Simulation summary

* Ba4Pt3CuAlSi3 (R3, no. 146): DFT (r2SCAN) mass per unit volume 7.18 g/cm^3, formation energy with respect to competing phases 8 meV/atom, cohesive energy 4.76 eV atom⁻¹, N(E_F) 0.22 per eV per atom
* TaNiGe (Pnma, no. 62): OFR2 formation energy per atom -0.44 eV atom⁻¹
* Ra2B2O5 (P21/c): DFT (r2SCAN) net magnetic moment μ 0.00 μB/atom
* Hf3Pt3In2Sb (Imm2, no. 44): DFT (PBEsol) bulk modulus 147 GPa
* SrV2O4 (Pmmn, no. 59), (1 0 0) surface, slab: large: learned potential, on a structure that it relaxed and DFT didn't hydrogen adsorption energy predicted by a machine-learning interatomic potential on a structure optimised by the potential rather than by DFT -0.60 eV
* AgVB2O6 (Cmc21, no. 36): DFT (r2SCAN) average volume per atom 12.6 Å^3/atom
* Pd6PtGeTe2 (I4mm, no. 107), (0 0 1) surface: DFT (r2SCAN) surface formation energy 0.44 J/m²
* Sr2BiAlO6 (Fm-3m, no. 225): hybrid DFT (HSE06) calculated bandgap 1.89 eV
* Mn5O8 (R-3m, no. 166): r²SCAN+U formation energy with respect to competing phases 4 meV/atom
* SrCuSi (P63/mmc, no. 194), slab: large: DFT (r2SCAN) (remark: −1.08 eV on another face) ΔE_N2* (r2SCAN) -0.39 eV
* Nb2SbSe2 (P21/m, no. 11): r²SCAN+rVV10 mass per unit volume 7.18 g/cm^3, cohesive energy 5.12 eV atom⁻¹, N(E_F) 0.367 per eV per atom
* CrVO4-type VPO4 (Cmcm), (111) surface: DFT (r2SCAN) surface formation energy 1.07 J/m²
* RbPt2RhSe6 (P-31m): r²SCAN+rVV10 weighted surface energy of the Wulff shape 0.46 J/m², proportion of the equilibrium particle surface occupied by the dominant facet type 50 %, Wulff shape flatness 2.79, particle elongation (Gibbs–Wulff construction) 1, sphericity Ψ of the equilibrium particle shape 0.77, energy of formation of a 5 nm nanocrystal -0.503 eV atom⁻¹
* LaMg3Sb3 (R-3): r²SCAN+rVV10 modulus of elasticity in shear 27 GPa, Young's modulus of elasticity 66 GPa
* Li2Te2O5 (P21), (11-1) surface: DFT (r2SCAN) surface formation energy 0.22 J/m²
* β-boron oxide: DFT (r2SCAN) bulk modulus 174 GPa [expt.: bulk modulus = 169 GPa (powder, synchrotron X-ray diffraction in a diamond anvil cell)]
* AlTi2S6 (P-31m, no. 162), (11-22) surface: vdW-DF3-opt2 WF 5.28 eV
* HfW2N4 (Pbcn, no. 60): DFT (r2SCAN) bulk modulus 284 GPa
* Cs3VSe4 (Pnma, no. 62): hybrid DFT (HSE06) calculated lowest direct bandgap 2.40 eV, calculated energy gap including spin-orbit interaction 2.37 eV
* InClF2 (P-1, no. 2): r²SCAN+rVV10 calculated lowest direct bandgap 4.15 eV, calculated energy gap including spin-orbit interaction 4.11 eV
* Ti2Mo2Rh2C2N (P63mc): DFT (r2SCAN) formation energy per atom -0.68 eV atom⁻¹
* Y2MgGeO6 (R3, no. 146), (10-10) surface: DFT (r2SCAN) (remark: a learned potential puts a cut that couldn't be used 0.13 J/m² lower) semilocal EA 0.47 eV, ionisation potential from a semi-local functional 5.99 eV
* ordered Hf1.5Ti1.5Os4Sn (Pm-3m, no. 221): r²SCAN+rVV10 bulk modulus 254 GPa
* Dy5Sc3Ir2In2 (F-43m): DFT (PBEsol) average volume per atom 24.0 Å^3/atom